{"formula": "GeN₄Si₂", "sg": "Pm, monoclinic", "case": "O atom occupying a N lattice site (site 6 of 8), 1-in-16 replacement", "xc": "GGA-PBE", "a [Å]": 7.806, "unit cell dimension b [Å]": 3.011, "c lattice constant [Å]": 7.839, "avg. dopant–NN distance (3 neighbors) [Å]": 1.841, "change in cell volume per atom [%]": 1.534}
{"formula": "alpha-LiFeO2-type InLiO₂", "expt.": "a = 4.312, c = 9.342 Å (single crystal, diffraction)", "xc": "GGA-PBE", "a [Å]": 4.364, "c lattice constant [Å]": 9.496, "crystal density [g/cm^3]": 5.646, "average nearest-neighbour interatomic distance [Å]": 2.189, "shortest interatomic distance [Å]": 2.189}